Computed values

Calculations on a Lu dopant on a Hf site in 1T-HfSe₂ (P3̄m1) (1 in 9) with PBE+D3(BJ) yield a substitution energy E_sub of -0.1 eV. With PBEsol, we obtain for a Ga₂Al₂P₂AsSb(010) slab (Cm) (4.0 Å film) a surface energy of 0.6 J m-2. As measured, undoped SiC (β, sphalerite, F-43m) has a band gap of 2.3 eV (298 K). With PBEsol, we obtain for Ga substituting for Si in 3C-SiC (F-43m) (1 in 27) (remark: doubtful: the moment doesn't fit the electron count, so bands are partly filled on this k-mesh) a calculated width of the largest electronic gap close to E_F of 1.143 eV and a calculated occupied-unoccupied gap of 0.000 eV. Calculations on NiRu₂ (P3̄m1) with PBEsol yield a DOS near E_F (about ±0.2 eV) of 1.391 states/eV per atom and a mean Fermi velocity ⟨v_F⟩ of 3.643 10⁵ m/s. Calculations on a GeSiN₂O(100) slab (P2₁) (14.4 Å film) with MACE-MPA-0 (machine-learned potential) yield a surface energy of 1.6 J m-2. Calculations on a Li₄NH(001) slab (I4₁/a) (9.8 Å film) with PBE+D4 yield an ionisation energy of 2.4 eV. With PET-MAD-S 1.6+D3(BJ) (machine-learned potential), we obtain for a freestanding sheet of InTe (R3m) (1 layer) a cleavage energy of 0.3 J m-2. With SCAN, we obtain for SnInAu (Amm2) a DOS near E_F (about ±0.4 eV) of 0.337 states/eV per atom. With r²SCAN, we obtain for a fluorite-type Ga₂Au(111) slab (3.5 Å film) (remark: doubtful: it includes the strain energy of another functional's geometry) a surface energy of 0.6 J m-2. With RPBE, we obtain for an ordered CdSe₀.₅Te₀.₅(112̄0) slab (P3m1) (9.1 Å film) an EA of 4.0 eV. Experiment gives LaOI (P4/nmm) an optical gap of 4.82 eV (powder, diffuse reflectance edge). With r²SCAN+rVV10, we obtain for LaOI (P4/nmm) a calculated electronic band gap of 3.8 eV. Calculations on a neutral F interstitial defect in ReMo₃S₇Te (P3m1) (36-atom cell) with r²SCAN+D3(BJ) yield a DOS near E_F (about ±0.4 eV) of 0.127 states/eV per atom. With PET-OMat-S (machine-learned potential), we obtain for Pd2Pt2GeSi3 (Pm) a volume per atom of 16 Å³ per atom. With optB88-vdW, we obtain for a CoIrGeSi(100) slab (P2₁) (13.8 Å film) a DOS near E_F (about ±0.2 eV) of 0.666 states/eV per atom. In the lab, W (Im-3m) shows a = 3.157 Å (bcc (A2)). With r²SCAN, we obtain for W a length of lattice vector a of 3.168 Å. With PBEsol, we obtain for ordered Mg₀.₅Zn₀.₅O (Pmmm) an average electron effective mass of 0.27 m_e.